DFT results

| compound | space group | case | experiment | theory | remark | result |
|---|---|---|---|---|---|---|
| ordered W0.5Mo0.5Se2 | - | two-dimensional crystal, biaxial in-plane strain ε = +1% | - | MACE-MPA-0 (machine-learned potential) | without LO-TO splitting | highest-frequency Γ mode without LO–TO splitting 314 cm-1 |
| In1 S1 | C2/m, monoclinic | - | - | r²SCAN+rVV10 | - | m_h* (harmonic average over directions) 0.380 mₑ |
| h-BN | P63/mmc | - | band gap 6.4 eV (hexagonal, approximate) | r2SCAN | - | calculated energy gap 4.15 eV |
| Bi1 In1 O3 | R-3, rhombohedral | - | - | revPBE | - | calculated E_g (direct) 1.594 eV |
| Hg1 In2 Te4 | Fmm2, orthorhombic | - | Hg1 In2 Te4 (defect chalcopyrite (uncertain), I-4): density 6.3 g/cm³ | r2SCAN | - | mass per unit volume 6.191 g cm⁻³; mean distance to the closest neighbouring atom 2.828 Å |
| YSc2In2N5 | Cmcm | - | - | r2SCAN | - | atomic volume 12.7 Å³ per atom |
| N3 Sc2 Y1 | Immm, orthorhombic | - | - | HSE06 | - | calculated energy gap 0.97 eV |
| Al1 Eu2 Si6 | C2/m, monoclinic | - | - | PBE+U | - | net spin moment 0.00 Bohr magnetons per atom |
| Al1 N1 | F-43m, cubic | ε_biax = +1% in the (111) plane | Al1 N1 (F-43m): smallest direct gap 5.93 eV (film, spectroscopic ellipsometry) | PBE0 | - | calculated E_g (direct) 5.801 eV |
| Cd1 La2 Pb1 | Amm2, orthorhombic | - | - | r2SCAN | - | near-Fermi-level density of states (DOS, window half-width ≈ 0.2 eV) 1.204 states/eV per atom; average electron speed at the Fermi level 1.878 10⁵ m/s |
| Ge1 S2 | - | two-dimensional crystal, uniaxially strained in-plane by +3%, normal to a shortest lattice vector | - | PBEsol | - | E_vac − E_VBM 5.61 eV |
| Hf1 S2 | Pa-3, cubic | - | Hf1 S2 (P-3m1): band gap 1.96 eV (indirect) | HSE06 | - | calculated energy gap 1.22 eV |
| Nb1 O6 Ru1 Sr2 | C2/m, monoclinic | - | - | PBEsol | - | near-Fermi-level density of states (DOS, window half-width ≈ 0.2 eV) 0.332 states/eV per atom; near-E_F spin polarization -71.56 %; largest atomic spin magnetic moment 0.751 μB |
| Dy1 Fe4 Lu1 | F-43m, cubic | ε_biax = -1.2% in the (001) plane | - | PBEsol | - | mass per unit volume 10.83 g cm⁻³; mean distance to the closest neighbouring atom 2.598 Å; distance from dysprosium to the closest atom in its first coordination shell 2.886 Å; longest Dy bond length in the first coordination shell 3.034 Å; strain perpendicular to the (001) plane 1.376 % |
| As1 Ga1 In2 Sb2 | P3m1, trigonal | pressure: 4.5 GPa | - | LDA | - | frequency of the lowest Γ-point optical mode (negative values denote imaginary frequencies) 27.46 cm-1 |
| Co1 Ge3 Ni3 Si1 | Pm, monoclinic | - | - | LDA | - | near-Fermi-level density of states (DOS, window half-width ≈ 0.2 eV) 0.308 states/eV per atom |
| L12-ordered CuAu3 | - | - | - | PET-OMat-S (machine-learned potential) | - | G_H 23.52 GPa; Hill-averaged Young's modulus 66.77 GPa; single-crystal elastic constant C11 157.6 GPa; single-crystal elastic constant C12 128.5 GPa; single-crystal elastic constant C44 32.41 GPa; ν_VRH 0.419 |
| ordered Sn0.25Si0.75 | C2, monoclinic | - | - | r2SCAN | - | near-Fermi-level density of states (DOS, window half-width ≈ 0.2 eV) 0.122 states/eV per atom |
| ordered Hf0.5Ti0.5O2 | I-4m2, tetragonal | ε_biax = +2.4% in the (001) plane | - | MACE-MPA-0 (machine-learned potential) | - | atomic volume 13.3 Å³ per atom |
| Ag1 Ir1 W2 | Pmm2, orthorhombic | - | - | PBE | - | atomic volume 15.7 Å³ per atom |
| In1 S6 Sb3 | R3m, rhombohedral | shear strain of +4.5% between the [11-20] and [1-100] directions | - | PET-OMAD-S+D3(BJ) (machine-learned potential) | - | strain energy 3.402 meV atom⁻¹; shear stress 1.092 GPa |
| Al3Ga3N4As2 | Amm2 | at 20 GPa | - | PBEsol | - | length of lattice vector a 3.960 Å; unit-cell edge length b 2.988 Å; unit-cell edge length c 25.52 Å; mass per unit volume 5.455 g cm⁻³; mean distance to the closest neighbouring atom 1.955 Å; distance from arsenic to the closest atom in its first coordination shell 2.323 Å |
| ordered Sn0.25Si0.75C | P3m1, trigonal | ε_biax = +2.25% in the (0001) plane | - | GW (G₀W₀@PBEsol) | - | calculated E_g (direct) 3.462 eV |
| Lu1 Na1 S2 | R-3m, rhombohedral | +3% uniaxial strain parallel to [1-100] | - | PBEsol | - | strain energy 5.810 meV atom⁻¹; uniaxial stress (tension positive) 3.007 GPa |
| Cd2 Mg5 O7 | C2/m, monoclinic | ε_biax = -2% in the (001) plane | - | PBEsol | - | atomic volume 10.3 Å³ per atom |
| Se2 Sn1 | I-42d, tetragonal | - | Se2 Sn1 (P-3m1): volume 25.74 Å³/atom (diffraction) | PBE | - | atomic volume 34.6 Å³ per atom |
| ordered Sc0.5Al0.5N | I4_1/amd, tetragonal | ε_biax = -0.8% in the (001) plane | - | PBEsol | - | length of lattice vector a 4.315 Å; unit-cell edge length c 8.401 Å; mass per unit volume 4.245 g cm⁻³; mean distance to the closest neighbouring atom 2.046 Å; distance from nitrogen to the closest atom in its first coordination shell 2.008 Å; longest N bond length in the first coordination shell 2.192 Å |
| ordered W0.75Mo0.25Te2 | P-6m2, hexagonal | - | - | HSE06@PBE | - | calculated E_g (direct) 1.438 eV |
| Er2Ni2AlGe4 | Cmce | - | - | PBE | - | atomic volume 17.1 Å³ per atom |
| Mn1 Pb2 Si2 Ti1 | C2/m, monoclinic | - | - | SCAN | - | net spin moment 0.61 Bohr magnetons per atom |
| Ag1 Mo2 Pt1 | Pmm2, orthorhombic | -2% uniaxial strain parallel to [001] | - | PET-OMAD-S (machine-learned potential) | - | strain energy 6.145 meV atom⁻¹; uniaxial stress (tension positive) -6.506 GPa |
| Ir1 O5 W1 | I4mm, tetragonal | - | - | LDA | - | near-Fermi-level density of states (DOS, window half-width ≈ 0.2 eV) 0.657 states/eV per atom |